DFT results

We ran r2SCAN on Co3NaSe6 in P-31m and found that its formation energy from the elements is -0.45 eV atom⁻¹. We ran r²SCAN+U on Fe3Cs4I5O24 in P2/m (remark: the magnetic order is undecided) and found that its net magnetic moment μ is 0.13 Bohr magnetons per atom. We ran r²SCAN+U on VFeNiO5 in C2/c and found that its D_calc is 4.25 g cm⁻³. When Pd2La2O5 in P42/m is calculated with r²SCANh, the computed smallest direct gap is 2.53 eV, the D_calc is 7.53 g cm⁻³ and the energy relative to the most stable decomposition products is -64 meV/atom. As measured, it has a density of 7.555 g/cm³ (powder, X-ray). We ran HSE06, on r²SCAN's cells on HgWF6 in R-3 and found that its HSE06 bandgap deformation potential dE_g/dlnV is 1.58 eV. We ran r2SCAN on Re2Eu in P63/mmc and found that its largest atom-resolved magnetic moment is 6.62 Bohr magnetons, its μ0M is 1.39 T, its Fermi-level spin polarization magnitude is 31 % and its energy advantage of parallel spin alignment over the best alternative arrangement is 8 meV per magnetic atom. We ran r2SCAN on ThLaO2N in P3m1 and found that its average volume per atom is 16.2 A^3/atom. When Mo13Ba4O14N7 in R-3m is calculated with r2SCAN, the average volume per atom is 12.5 A^3/atom. We ran HSE06 on La2NBr3 in Ibam and found that its computed energy gap is 4.08 eV. When NiPb in P63/mmc is calculated with r2SCAN, the D_calc is 11.83 g cm⁻³, the energy relative to the most stable decomposition products is 72 meV/atom, the cohesive energy is 3.66 eV atom⁻¹ and the total DOS at the Fermi energy is 0.52 per eV per atom. When FeLiPO5 in C2/m is calculated with r²SCAN+U, the D_calc is 3.23 g cm⁻³ and the energy relative to the most stable decomposition products is 142 meV/atom. When monoclinic HfO2 in P21/c is calculated with r2SCAN, the formation energy from the elements is -3.84 eV atom⁻¹. In experiments on it, the formation enthalpy is -1113 kJ/mol (monoclinic, 298 K). When PdNiCs2F6 in P4/mmm (transition: Néel) is calculated with r²SCAN+U fit to orders, mean field, the MFA antiferromagnetic transition temperature T_N by energy-mapping analysis is 899 K. When Nb5Eu2O9 in P4/mmm is calculated with r2SCAN, the average volume per atom is 12.9 A^3/atom. When RhPt2NaO6 in R3 is calculated with r2SCAN, the net magnetic moment μ is 0.00 Bohr magnetons per atom. We ran r²SCAN+rVV10 on BiK3Br6 in R3 and found that its net magnetic moment μ is 0.00 Bohr magnetons per atom. When HfCs2Te3 in C2/c is calculated with PBE, the average volume per atom is 46.6 A^3/atom. We ran r²SCANh on HfGeO4 in I41/a and found that its formation energy from the elements is -2.85 eV atom⁻¹. When potassium tetrabromoindate (KInBr4) in Pnna is calculated with r²SCAN+rVV10, the average volume per atom is 34.5 A^3/atom. When it is measured, the volume is 35.49 Å³/atom (diffraction). When NbZrLi4N4 in P2/m is calculated with r2SCAN, the average volume per atom is 9.7 A^3/atom. We ran HSE06 on lithium zinc nitride (LiZnN) in F-43m and found that its computed energy gap is 1.90 eV. Experimentally, it has a band gap of 1.98 eV (photoacoustic spectroscopy). We ran HSE06 on ordered In0.25Al0.75As in Pmn21 and found that its computed smallest direct gap is 2.17 eV. When Cr2MoN4 in Fd-3m is calculated with r2SCAN, the computed smallest direct gap is 0.58 eV. We ran r2SCAN on GdIrSnH2 in P63/mmc (remark: the magnetic order is undecided) and found that its largest atom-resolved magnetic moment is 7.00 Bohr magnetons, its μ0M is 1.17 T, its Fermi-level spin polarization magnitude is 13 % and its energy advantage of parallel spin alignment over the best alternative arrangement is 0.0 meV per magnetic atom.